Simulation summary

According to GGA-PBEsol, AuInSn2 [#164] has a DOS within ~0.2 eV of E_F of 0.374 states/eV per atom and a mean Fermi speed of 9.282 10⁵ m/s.

According to SevenNet-l3i5 (machine-learned potential), In6LaSc [#123] (biaxially strained by +1.2% in the (001) plane) has an E_strain of 1.171 meV per atom and an average in-plane stress (tensile positive) of 0.606 GPa.

According to MACE-MPA-0+D3(BJ) (machine-learned potential), InAlS3 [R32] has a formation energy per atom of -0.88 eV per atom.

According to WC, zinc-blende ZnS [F-43m] (-2% biaxial strain in the (111) plane) has a computed lowest direct band-gap energy E_dir of 2.277 eV. Experimentally, unstrained ZnS (sphalerite, F-43m) has a band gap of 3.6 eV.

According to PET-MAD-S 1.6 (machine-learned potential), VW2CN2 [Cm] (+3% biaxial strain in the (010) plane) has an average volume per atom of 10.2 Å^3/atom.

According to GFN1-xTB (tight binding), wurtzite GaN [P63mc] (+1.5% shear strain between [1-100] and [0001]) (remark: without LO-TO splitting) has a highest optical phonon frequency at Γ of 461 cm-1. When unstrained GaN (P63mc) is measured, the highest zone-centre phonon is 692 cm⁻¹ (300 K, inelastic x-ray scattering).

According to PBE+D3(BJ), TaW2ReS8 [P-6m2] has a volumetric mass density of 7.763 g/cm^3, a mean nearest-neighbour distance of 2.417 angstrom, a lattice constant a of 3.205 angstrom, a length of lattice vector c of 23.84 angstrom and a mean distance d_avg of the 6 nearest atoms from the Re site of 2.386 angstrom.

At the MS2 level, IrPt3Si4 [Pm] (remark: doubtful: it includes the strain energy of another functional's geometry) shows a formation energy per atom of -0.59 eV per atom.

According to SevenNet-l3i5 (machine-learned potential), Ba2O6PbTi [#123] has an average volume per atom of 14.8 Å^3/atom.

According to DFT-LDA, GeSi9 [R3m] (+3% biaxial strain in the (0001) plane) (remark: doubtful: the gap is so narrow that the bands may be inverted) has a directional harmonic mean hole mass ⟨1/m_h*⟩⁻¹ of 0.214 m0.

According to GGA-PBE, nitratine (NaNO3) [R-3c] (+1% uniaxial strain along [11-20]) (remark: doubtful) has a directional harmonic mean hole mass ⟨1/m_h*⟩⁻¹ of 7.169 m0.

At the PBEsol+D3 level, anti-Ruddlesden–Popper Ba4As2O [I4/mmm] (+2.4% biaxial strain in the (100) plane) shows an electron effective mass of 0.21 m0.

At the GGA-PBEsol level, CaCo2O4 [#62] (+0.5% axial strain in the [100] direction) shows an average volume per atom of 9.2 Å^3/atom.

According to GGA-PBE, MoNbSe8W2 [#25] (biaxially strained by -0.75% in the (010) plane) (remark: doubtful: the average over energy may be far from the value at the Fermi level itself, and can even change the other way) has a DOS within ~0.4 eV of E_F of 0.257 states/eV per atom.

At the r²SCAN level, Au3In2 [#164] (biaxially strained by -1% in the (0001) plane) (remark: doubtful) shows an E_strain of 2.020 meV per atom.

According to SCAN, tetragonal Ruddlesden-Popper Sr3Hf2O7 [I4/mmm] has a directional harmonic mean hole mass ⟨1/m_h*⟩⁻¹ of 1.395 m0.